Q: What does DFT (r2SCAN) give for perovskite Sc3AlN?
A: The unscreened plasma energy ħω_pl is 3.1 eV, the rms electron speed at E_F is 0.36 ×10⁶ m/s, the sum of the spin-up and spin-down DOS at the Fermi energy is 0.49 per eV per atom, the electron-phonon interaction constant λ_el-ph is 0.19, the transport electron-phonon coupling constant is 0.21 and the phonon energy at which the cumulative transport electron-phonon coupling reaches half its total is 28 meV.

Q: What does DFT (r2SCAN) give for SrMg2Au (No. 63)?
A: The a-axis plasma energy is 4.9 eV, the ω_p (E ∥ b) is 3.7 eV and the c-axis plasma frequency is 4.2 eV.

Q: What does DFT (r2SCAN) give for Ca2Ir2Cu (No. 71)?
A: The a-axis plasma energy is 2.5 eV, the ω_p (E ∥ b) is 7.0 eV and the c-axis plasma frequency is 2.0 eV.

Q: What does DFT (r2SCAN) give for V2C (No. 164)?
A: The a-axis plasma energy is 2.7 eV and the c-axis plasma frequency is 2.9 eV.

Task: estimate the DFT (r2SCAN) result for Ir2ZnAl (No. 123).
Answer: a-axis plasma energy 7.1 eV and c-axis plasma frequency 6.6 eV

Q: What does DFT (r2SCAN) give for Zr6Bi2P (No. 189)?
A: The unscreened plasma energy ħω_pl is 2.3 eV, the rms electron speed at E_F is 0.25 ×10⁶ m/s, the sum of the spin-up and spin-down DOS at the Fermi energy is 0.69 per eV per atom, the electron-phonon interaction constant λ_el-ph is 0.62, the transport electron-phonon coupling constant is 0.64 and the phonon energy at which the cumulative transport electron-phonon coupling reaches half its total is 16 meV.

Q: What does DFT (r2SCAN) give for Tm2NiSn6 (No. 65)?
A: The a-axis plasma energy is 5.7 eV, the ω_p (E ∥ b) is 2.8 eV and the c-axis plasma frequency is 5.0 eV.

Task: estimate the DFT (r2SCAN) result for beta-WB (No. 63).
Answer: a-axis plasma energy 6.6 eV, ω_p (E ∥ b) 7.4 eV and c-axis plasma frequency 8.2 eV

Q: What does DFT (r2SCAN) give for Al5Si (No. 65)?
A: The a-axis plasma energy is 11 eV, the ω_p (E ∥ b) is 11 eV and the c-axis plasma frequency is 11 eV.

Task: estimate the PBEsol + SOC result for RuSn2 (I4/mcm).
Answer: unscreened plasma energy ħω_pl 5.3 eV, rms electron speed at E_F 0.59 ×10⁶ m/s, logarithmic average phonon frequency ω_log 11 meV, α²F(ω)/ω-weighted RMS phonon energy 13 meV, Eliashberg function moment 2∫ω α²F(ω) dω 100 meV² and λ-weighted median phonon energy 9.9 meV

Q: What does DFT (r2SCAN) give for Ba2PtIrN2 (No. 47)?
A: The unscreened plasma energy ħω_pl is 4.7 eV, the rms electron speed at E_F is 0.78 ×10⁶ m/s, the logarithmic average phonon frequency ω_log is 22 meV, the α²F(ω)/ω-weighted RMS phonon energy is 50 meV, the Eliashberg function moment 2∫ω α²F(ω) dω is 280 meV² and the λ-weighted median phonon energy is 15 meV.

Q: What does DFT (r2SCAN) give for Sc3RuPt2Ga3 (No. 189)?
A: The a-axis plasma energy is 3.5 eV and the c-axis plasma frequency is 2.5 eV.

Task: estimate the PBEsol + SOC result for HfCuSn (P63mc).
Answer: unscreened plasma energy ħω_pl 2.9 eV, rms electron speed at E_F 0.42 ×10⁶ m/s, logarithmic average phonon frequency ω_log 12 meV, α²F(ω)/ω-weighted RMS phonon energy 14 meV, Eliashberg function moment 2∫ω α²F(ω) dω 53 meV² and λ-weighted median phonon energy 12 meV

Q: What does PBEsol + SOC give for CdI2-type IrTe2?
A: The unscreened plasma energy ħω_pl is 4.6 eV, the rms electron speed at E_F is 0.56 ×10⁶ m/s, the sum of the spin-up and spin-down DOS at the Fermi energy is 0.60 per eV per atom, the electron-phonon interaction constant λ_el-ph is 0.69, the transport electron-phonon coupling constant is 0.68 and the phonon energy at which the cumulative transport electron-phonon coupling reaches half its total is 11 meV.
In the lab, it shows a plasma energy of 4.84 eV (roughly, in the basal plane, at 300 K, by optical reflectance, on a single crystal).

Q: What does DFT (r2SCAN) give for Zr5Te4 (No. 87)?
A: The a-axis plasma energy is 2.5 eV and the c-axis plasma frequency is 2.4 eV.

Task: estimate the PBEsol + SOC result for NaAu2 (Fd-3m).
Answer: unscreened plasma energy ħω_pl 5.4 eV, rms electron speed at E_F 0.93 ×10⁶ m/s, logarithmic average phonon frequency ω_log 8.6 meV, α²F(ω)/ω-weighted RMS phonon energy 10 meV, Eliashberg function moment 2∫ω α²F(ω) dω 25 meV² and λ-weighted median phonon energy 8.0 meV